Simulation summary

ordered TlAgSe₀.₅S₀.₅ [I-4m2, #119]; HSE; calculated band-gap energy 1.1 eV
In₄Al₃N₂As₅ [R3m, #160]; r²SCAN; calculated band-gap energy 0.0 eV
Pt₂Si₃ [P6₃/mmc, #194]; r2SCAN-L; calculated band-gap energy 0.0 eV
Cr₂AgS₄ [Fd-3m, #227], tetrahedral spin order; LDA; calculated band-gap energy 0.0 eV
C₁₂H₁₂N₂Te₂ [P-1, #2], at p = 2 GPa; HISS; calculated band-gap energy 2.2 eV
SnGeSi₄ [P-3m1, #164]; HSE12 (remark: doubtful); calculated band-gap energy 0.5 eV
CuAlSe₂ (copper aluminum diselenide) [Pmn2₁, #31]; LDA; calculated band-gap energy 0.0 eV [measured: CuAlSe2 (chalcopyrite, I-42d): band gap 2.7 eV (direct)]
ordered MnNi₂Si₀.₅Ge₀.₅ [P4/mmm, #123]; PBEsol+SOC; calculated band-gap energy 0.0 eV
W2Ta3Ni [P4/mmm]; HSE; calculated band-gap energy 0.0 eV
Mg₇Ga [P-6m2, #187]; HSE; calculated band-gap energy 0.0 eV
Ta2FeSi2 [P4/mbm]; AM05; calculated band-gap energy 0.0 eV
Cu2ZnSiTe4 [Fmm2]; HSE; calculated band-gap energy 1.0 eV [measured: Cu2ZnSiTe4 (tetragonal, I-42m): band gap 1.47 eV]
Sn₆Ge₅Si [P3m1, #156], -2.4% equibiaxial strain in (0001); mBEEF; calculated band-gap energy 0.0 eV
ordered Sr₀.₅Ca₀.₅CuAs [P-3m1, #164], -0.75% [0001] uniaxial strain; HSE; calculated band-gap energy 0.6 eV
CsNbO₃ (cesium niobate) [P4mm, #99]; r²SCAN; calculated band-gap energy 2.0 eV
SrNbNO2 [Ima2]; HSE; calculated band-gap energy 2.7 eV [measured: SrNbNO2 (alloy, I4/mcm): band gap 1.9 eV (optical absorption edge)]
Li2PbF6 [P321]; r²SCAN; calculated band-gap energy 4.1 eV
orthorhombic antiperovskite Ba₃GeO, sheared by +3.6% between the [001] and [100] axes; evGW0@PBEsol; calculated band-gap energy 0.4 eV [measured: unstrained Ba3GeO (orthorhombic inverse perovskite, Pnma): band gap 0.58 eV (ceramic, 300 K, diffuse reflectance)]
ordered SnS₀.₄Se₀.₂Te₀.₄ [I4mm, #107]; evGW0@r2SCAN; calculated band-gap energy 0.3 eV
C12H16Cl2AgN4O8 [P-1]; HSE06+D3(BJ); calculated band-gap energy 0.0 eV
Cd2Pb3Sn3S8 [Pmm2]; r2SCAN0; calculated band-gap energy 0.9 eV
MnV2B4 [Immm], on the lattice of MnFe2B4; PBEsol+DMFT; calculated band-gap energy 0.0 eV
PbGe₄SiN₈ [I-4, #82], +0.8% [001] uniaxial strain; HSE; calculated band-gap energy 2.7 eV
Hf₄O [Pm-3m, #221]; r2SCAN+rVV10; calculated band-gap energy 0.0 eV